Calculations on λ-Ta2O5 [Pbam] (at 10 GPa) with r²SCAN yield a calculated E$_g$ (direct) of 2.706 eV. Experiment gives Ta2O5 (Amm2) at ambient pressure a band gap of 4.0 eV (powder, diffuse reflectance).
With optB88-vdW, we obtain for trigonal ReMoS$_3$Se [#156] ((0001) in-plane biaxial strain of -1.5%) a density of states within about 0.2 eV of the Fermi energy of 0.335 states/eV per atom.
Calculations on Li2NbBiO6 [R-3] with r²SCAN (remark: doubtful: it includes the strain energy of another functional's geometry) yield an E$_f$ of -2.01 eV atom⁻¹.
Calculations on cubic MnTe (manganese telluride) [#225] (without spin polarization) with PW91 (remark: doubtful: it includes the strain energy of another functional's geometry) yield a total energy relative to the ferromagnetically initialized calculation of 1441 meV per Mn atom.